| crystal | symmetry | system | theory | volume [Å^3/atom] | measured |
|---|---|---|---|---|---|
| Rb2Li2RhO4 | C2/m, no. 12 | - | SevenNet-l3i5 (machine-learned potential) | 13.5 | - |
| TiW2Al6 | C222, no. 21 | at 3 GPa | EAM (force field) | 16.8 | - |
| C6H10Cl4N4Sn | P-1, no. 2 | at 2 GPa | r²SCAN+D3(BJ)-ATM | 11.9 | - |
| LaY2Lu3O9 | Cm, no. 8 | - | PBEsol | 13.5 | - |
| NbMoCo6 | P4/mmm, no. 123 | - | MACE-MPA-0 (machine-learned potential) | 12.0 | - |
| V4WRu | P4/mmm, no. 123 | - | MACE-MPA-0 (machine-learned potential) | 14.0 | - |
| LaSF | P6_3/mmc, no. 194 | - | PET-OMat-S (machine-learned potential) | 19.8 | LaSF (P4/nmm): volume = 19.09 Å³/atom (diffraction) |
| MnP-type PdGe | Pnma, no. 62 | -2.4% biaxial strain in the (001) plane | r²SCAN | 15.8 | unstrained PdGe (Pnma): volume = 15.75 Å³/atom (diffraction) |
| KZrTe2 | R3m, no. 160 | - | PET-OMat-S (machine-learned potential) | 32.0 | - |
| stillwellite-type CaBPO5 | - | - | MACE-MPA-0 (machine-learned potential) | 11.0 | volume = 10.65 Å³/atom (diffraction) |
| rhombohedral P | - | -2% biaxial strain in the (0001) plane | rev-vdW-DF2 | 15.9 | unstrained P (Cmce): volume = 19.03 Å³/atom (293 K, diffraction) |
| C10H6Se2 | P-1, no. 2 | -1% biaxial strain in the (001) plane | rVV10 | 11.4 | unstrained C10H6Se2 (P-1): volume = 12.25 Å³/atom (298 K, diffraction) |
| Ag3AuHg2O8 | P-1 | -2% uniaxial strain along [100] | HSE06 | 12.9 | - |
| HfPdMn | I4mm, no. 107 | - | PBEsol | 16.1 | - |
| Ru4CoPtAl6 | P4/mmm, no. 123 | +0.5% biaxial strain in the (001) plane | r²SCAN | 13.2 | - |
| Sr2CaGa2P4 | P1, no. 1 | - | PBEsol | 23.4 | - |